DFT results

1. La2MnSnO6 [Fm-3m, No. 225], 10 GPa: PBEsol+U magnetization M 0.50 μB/atom
2. fct CoPt, AFM stacking of FM (100) layers: GGA-PBEsol magnetization M 0.00 μB/atom [measured: CoPt (P4/mmm): net moment = 1.2 μB/atom]
3. BaLaMnO4 [Aem2, No. 39]: r²SCAN magnetization M 0.57 μB/atom
4. LaMnAg2 [P4/mmm]: r²SCAN magnetization M 1.09 μB/atom
5. lithium manganese(III) oxide (LiMnO2) [P-1, No. 2], -4.5% (001) biaxial strain: GGA-PBE magnetization M 0.00 μB/atom
6. TiN [P-6m2]: r²SCAN magnetization M 0.37 μB/atom
7. Fe6SnGe2Si3 [P3m1]: revPBE magnetization M 0.55 μB/atom
8. PdNi2 [Immm]: GGA-PBEsol magnetization M 0.58 μB/atom
9. B2 CoAl [Pm-3m], on the lattice of CoFe: SCAN magnetization M 0.05 μB/atom
10. PdFeZn2 [P4/mmm, No. 123]: GGA-PBE magnetization M 0.55 μB/atom
11. HfVO4 [Pc], -2% biaxial strain in the (001) plane: GGA-PBEsol magnetization M 0.17 μB/atom
12. MnFePd3Ni3 [P4mm, No. 99]: DFT-LDA magnetization M 1.15 μB/atom
13. HgCrSbO4 [Pnma, No. 62]: PBE+U magnetization M 0.00 μB/atom
14. Ni2NF [R3m]: GGA-PBEsol magnetization M 0.15 μB/atom
15. TiCoPtAl [Pmmm, No. 47]: GGA-PBEsol magnetization M 0.19 μB/atom
16. Bi4NiGa7O18 [P2, No. 3]: PBE+U magnetization M 0.03 μB/atom
17. EuTiGe3O9 [P-6c2, No. 188]: PBE+U magnetization M 0.50 μB/atom
18. Mo3ReS6Se2 [P3m1, No. 156]: r²SCAN magnetization M 0.07 μB/atom
19. Rb3FeF6 [I4/mmm, No. 139]: GGA-PBEsol magnetization M 0.50 μB/atom
20. Ba2CoP2O8 [C2/m, No. 12]: r²SCAN magnetization M 0.00 μB/atom
21. PtPdNi2 [C2/m, No. 12]: r²SCAN magnetization M 0.56 μB/atom
22. Mo2S3Te [Ima2, No. 46], in the Sn2S3Te lattice: GGA-PBEsol magnetization M 0.06 μB/atom
23. CaCu5-type GdCo5: GGA-PBEsol magnetization M 2.30 μB/atom [measured: saturation moment per atom = 0.217 μB (CaCu5 type, 1.4 K)]
24. RuFeNiAl [F-43m, No. 216], -1.6% axial strain in the [111] direction: GGA-PBE magnetization M 1.02 μB/atom